DFT results

Formula & Space group & Case & experiment & Functional & Remark & Result \\
\hline
tetragonal MgAg₂SiSe₄ & I4̄ & - & - & DD-RSH-CAM & - & calculated direct band gap 2.732 eV \\
orthorhombic BaAu₂PbTe₄ & I222 & in the BaAu₂GeTe₄ lattice & - & r2SCAN+SOC & - & calculated E_gap 0.00 eV \\
MoN2 & P-6m2 & - & - & GGA-PBEsol & - & V/N 9.3 Å³ per atom \\
orthorhombic AgAuCuSbTe₄ & P222 & - & - & HISS & - & V/N 27.6 Å³ per atom \\
rhombohedral NaLuS₂ & R3̄m & - & volume = 21.69 Å³/atom (300 K, diffraction) & GGA-PBEsol & - & V/N 21.1 Å³ per atom \\
HfSnO4 & Cmmm & at 6 GPa & - & GGA-PBEsol & - & min. optical phonon freq. at Γ (imag. as negative) 92.18 cm-1; mean κ_lat (T = 300 K) 31.34 W/m·K; directionally averaged lattice thermal conductivity at room temperature without isotope scattering 31.91 W/m·K \\
tetragonal ZrGaGe₂ & I4/mmm & - & - & TM & - & density of states N(E) averaged over approximately EF ± 0.2 eV 0.576 states/eV per atom; average band velocity magnitude at EF 4.718 10⁵ m/s \\
B1 GaN & - & - & GaN (P63mc): shear modulus = 118 GPa, Young's modulus = 308 GPa (single crystal) & GGA-PBEsol & - & G_Hill 153.5 GPa; Young's modulus (Voigt–Reuss–Hill average) 377.2 GPa; C11 354.9 GPa; C12 170.0 GPa; C44 215.6 GPa \\
FrYTe2 & P63/mmc & - & - & DFT-LDA & - & V/N 37.2 Å³ per atom \\
rhombohedral ordered Ge₀.₆Si₀.₄ & R3̄m & +4.5% (0001) biaxial strain & - & PET-OMAD-S (machine-learned potential) & - & V/N 23.0 Å³ per atom \\
tetragonal SrPdAuSi₂ & I4̄m2 & +2.4% strain applied along the [110] axis & - & MACE-MPA-0 (machine-learned potential) & without LO-TO splitting & top zone-centre optical mode 313 cm-1 \\
tetragonal In₂SnS & I4̄2d & - & - & PET-OMAD-S (machine-learned potential) & - & G_Hill 14.22 GPa; Young's modulus (Voigt–Reuss–Hill average) 38.38 GPa; C11 52.81 GPa; C12 37.95 GPa; C13 36.26 GPa; C33 55.58 GPa \\